Task: estimate the DFT-PBEsol result for Si<sub>2</sub>TiZr (010) (Pmc2<sub>1</sub>, #26) (slab thickness = 15.5 Å).
Answer: DOS within ~0.2 eV of E<sub>F</sub> 0.632 states/eV per atom

Q: What does DFT-PBE give for Al<sub>4</sub>Ir<sub>2</sub>Pt (C2/m, #12)?
A: The DOS within ~0.4 eV of E<sub>F</sub> is 0.486 states/eV per atom.

Q: What does DFT-PBE give for S<sub>3</sub>Te<sub>5</sub> (Pm-3m, #221)?
A: The volumetric mass density is 5.682 g cm⁻³, the ⟨d<sub>NN</sub>⟩ is 2.993 angstrom, the a-axis lattice constant is 5.987 angstrom, the average distance between Te and its 6 nearest neighbours is 2.993 angstrom and the average distance between S and its 6 nearest neighbours is 2.993 angstrom.

Task: estimate the DFT-PBEsol result for Ga3Sb2P (Imm2).
Answer: cell volume per atom 25.4 Å³ per atom

Task: estimate the r²SCAN+rVV10 result for sodium manganese dioxide (NaMnO<sub>2</sub>) (P2/c, #13).
Answer: largest atomic spin magnetic moment 3.641 Bohr magnetons
Measurements on NaMnO2 (C2/m) find an ordered moment of 2.92 μB (for Mn, neutron powder diffraction).

Q: What does PET-OMat-S (machine-learned potential) give for NbCr3C4 (C2/m)?
A: The lowest zone-centre optic mode frequency (negative when imaginary) is -65.60 cm-1.

Q: What does DFT (r2SCAN) give for a neutral Mo vacancy (site 2 of 2) in Mo<sub>3</sub>W<sub>2</sub> (C2/m, #12) (W-rich limit, 25-atom supercell) (remark: doubtful: it includes the strain energy of another functional's geometry)?
A: The formation enthalpy is 3.17 eV.

Q: What does DFT-PBEsol give for CdO<sub>6</sub>TaV (010) (Cm, #8) (slab thickness = 7.4 Å)?
A: The ⟨d<sub>NN</sub>⟩ is 1.827 angstrom, the separation of the film's two opposite outermost atomic planes is 6.217 angstrom and the shortest interatomic distance d<sub>min</sub> is 1.627 angstrom.

Task: estimate the vdW-DF result for scheelite-type yttrium arsenate (001) (I4<sub>1</sub>/a, #88) (slab thickness = 5.6 Å) (remark: doubtful: it includes the strain energy of another functional's geometry).
Answer: surface energy γ 0.85 J/m²

Task: estimate the DFT (r2SCAN) result for a neutral Au-on-Zn antisite defect (next to 2 Al, 4 Au and 4 Zn) in Al<sub>5</sub>Au<sub>4</sub>Zn<sub>3</sub> (P-42m, #111) (24-atom supercell).
Answer: DOS within ~0.4 eV of E<sub>F</sub> 0.321 states/eV per atom

Q: What does DFT-PBE give for a neutral F interstitial in 3C-SiC (F-43m) (54-atom cell, Si-rich) (remark: doubtful: it includes the strain energy of another functional's geometry)?
A: The formation enthalpy is 2.91 eV.

Task: estimate the PBE+D3(BJ) result for BiSbSe<sub>3</sub> (100) (Pnma, #62) (slab thickness = 5.8 Å) (remark: doubtful: it includes the strain energy of another functional's geometry).
Answer: surface energy γ 0.31 J/m²

Q: What does DFT-PBEsol give for a Ga substitutional on Ge in GeO<sub>8</sub>SiSn<sub>2</sub> (Cmmm, #65) (substituted fraction x = 1/4)?
A: The ΔE<sub>sub</sub> is 0.94 eV.

Q: What does HSE06@PBE give for wurtzite zinc sulfide (10-10) (P6<sub>3</sub>mc, #186) (slab thickness = 13.1 Å)?
A: The theoretical energy band gap is 3.48 eV.
Measurements on bulk ZnS (2H, P63mc) find a band gap of 3.91 eV (2 K, gap at Gamma).

Task: estimate the DFT (LDA) result for Ga<sub>2</sub>InSb<sub>3</sub> (I-4m2, #119).
Answer: theoretical E<sub>LUMO</sub> − E<sub>HOMO</sub> 0.000 eV

Q: What does DFT-PBEsol give for a film, in (001) orientation, of nickel germanide (NiGe) (~12 Å thick, outermost Ge replaced by Al)?
A: The DOS within ~0.2 eV of E<sub>F</sub> is 0.324 states/eV per atom.